First-principles data

With HSE06, we obtain for the (110) surface of AgBSe2 (space group I-42d) (8.0 Å film) an ionization energy of 5.95 eV. Calculations on RhPt2Ge4 (space group C2/m) with PBEsol+DMFT yield a largest lasting moment of a d shell in the paramagnet of 0.033 μB, a largest instantaneous moment of a d shell of 1.150 μB and a mass enhancement of the quasiparticles of 1.023. With evGW0@PBEsol, we obtain for the (100) surface plane of IrSbS (space group Pca2_1, orthorhombic) (6.0 Å film) a theoretical smallest direct gap of 1.175 eV. Calculations on a Cs-for-Rb substitution (site 1 of 2) in RbSe (space group P31m, trigonal) (1 in 18) with HSE06 yield a substitution energy of 0.00 eV. With BEEF-vdW, we obtain for Al substituting for Ga in Sc4Pd2CuGa (space group R-3m) (1 in 4) a density of states within about 0.4 eV of the Fermi level of 0.765 states/eV per atom. With HSE06, we obtain for the (001) surface plane of AuPd8Fe2 (space group C2/m, monoclinic) (11.8 Å film) (remark: doubtful: it includes the strain energy of another functional's geometry) a surface energy of 1.72 J/m2. Calculations on La2IrPd (space group P4/mmm) with PBEsol yield a volume of 22.9 Å³/atom. Calculations on Mo4VTi7Zr4 (space group I4/mmm, tetragonal) (middle pair) with r²SCAN+D3(BJ)-ATM+SOC (remark: doubtful: it includes the strain energy of another functional's geometry) yield an interaction energy of the pair (negative for attraction) of 0.009 eV. Calculations on a Hf-for-Ta substitution in Fe4TaSc (space group F-43m, cubic) (1 in 4) with HSE06 (remark: doubtful) yield a net spin moment of the cell of 31.34 μB. Calculations on the (100) surface plane of PdZr2Ge2 (space group P4/mbm, tetragonal) (6.6 Å film) with HSE06 (remark: doubtful: the average over energy may be far from the value at the Fermi level itself, and can even change the other way) yield a density of states within about 0.2 eV of the Fermi level of 0.369 states/eV per atom. Calculations on a Cs-for-Sr substitution (3-fold site) in Sr2ZnAsBi (space group P-1, triclinic) (1 in 12) with r²SCAN+SOC (remark: doubtful: it includes the strain energy of another functional's geometry) yield a substitution energy of 2.34 eV. Calculations on Co6ZrGe6 (space group Immm, orthorhombic) with r²SCAN+SOC yield a density of states within about 0.4 eV of the Fermi level of 0.603 states/eV per atom. Calculations on a (110)-oriented film of AlRh2Ta (about 10 Å thick, with Sn for the outermost Al) with optB88-vdW yield a work function of 4.69 eV. With PBEsol, we obtain for Al4InAsSbP3 (space group Cm, monoclinic) a hole mass (harmonic mean over directions) of 0.336 m_e and an energy of mixing from InAl4AsSb4 and InAl4AsP4 in the Imm2 structure of 28.63 meV/atom. With HISS, we obtain for BiOsSe (space group P2_1/c, monoclinic) a theoretical band gap of 1.70 eV. Calculations on a neutral Ti vacancy (site 2 of 3) in Ti5O (space group C2/c) (36-atom cell, Ti-rich) with HSE06 (remark: doubtful: it includes the strain energy of another functional's geometry) yield a defect formation energy of 2.87 eV. Calculations on LaBaS2F (space group P4/nmm, tetragonal) with r2SCAN yield an energy of formation of -2.96 eV/atom. With r²SCAN+SOC, we obtain for Mo5Ta4 (space group I4/mmm, tetragonal) a density of states within about 0.4 eV of the Fermi level of 0.657 states/eV per atom. With LDA, we obtain for neutral antisite P on the In sublattice in Al2GaInP4 (space group P222_1, orthorhombic) (32-atom cell, from the pure elements) a defect formation energy of 2.12 eV. Calculations on Ni3PdFe5Mn (space group P4mm, tetragonal) with r2SCAN yield an energy of formation of -0.05 eV/atom. With r2SCAN, we obtain for an In-for-Pd substitution in MnP-type palladium monosilicide (space group Pnma, orthorhombic) (1 in 16) a lattice constant a of 5.603 Å, a lattice constant b of 3.494 Å, a lattice constant c of 6.174 Å, a mean distance from the doped site to its 10 nearest neighbours of 2.783 Å and a change in volume per atom of 2.382 %. Calculations on the (100) surface plane of OsK2RbO4 (space group I-4m2, tetragonal) (15.8 Å film) with MACE-MPA-0+D3(BJ) (machine-learned potential) yield a surface energy of 0.75 J/m2. With r2SCAN, we obtain for a Rh-for-Co substitution in beta-cobalt aluminide (1 in 16) a substitution energy of -1.00 eV. With HSE06, we obtain for the (001) surface plane of scheelite-type scandium vanadate (space group I4_1/a, tetragonal) (5.3 Å film) an ionization energy of 8.98 eV. Calculations on the (010) surface of HgZn2Te3 (space group Cc) (6.6 Å film) with MACE-MPA-0 (machine-learned potential) yield a surface energy of 0.14 J/m2. With PBEsol, we obtain for the (010) surface plane of PdIrSi2 (space group P2_1/m, monoclinic) (8.8 Å film) a surface energy of 2.10 J/m2. With sX-LDA, we obtain for the (001) surface plane of GeSi2 (space group Pmna, orthorhombic) (8.3 Å film, hydrogen-capped) a theoretical smallest direct gap of 1.536 eV. Calculations on MnSc2S4 (space group C2/m, monoclinic) with r2SCAN yield a largest spin moment on one atom of 4.417 μB. Measurements on MnSc2S4 (cubic spinel, Fd-3m) find an ordered moment of 5.27 μB (single crystal, for Mn, 1.38 K, single-crystal neutron diffraction refinement). With PBEsol, we obtain for FeCdGe2O6 (space group C2/c, monoclinic) a net moment of 0.41 μB/atom. Calculations on neutral antisite In on the Al sublattice (5-fold site) in Al2InSc3N6 (space group Cm, monoclinic) (36-atom cell, from the pure elements) with r2SCAN yield a defect formation energy of 2.98 eV. Calculations on a (11-20)-oriented film of Zn6Ir2Mg (about 7 Å thick ({10-10} on the underlying hexagonal axes), with Cd for the outermost Zn) with PBEsol yield a theoretical band gap of 0.00 eV. Calculations on the (100) surface plane of orthorhombic bismuth trifluoride (13.0 Å film) with vdW-DF3-opt1 yield an electron affinity of 3.22 eV.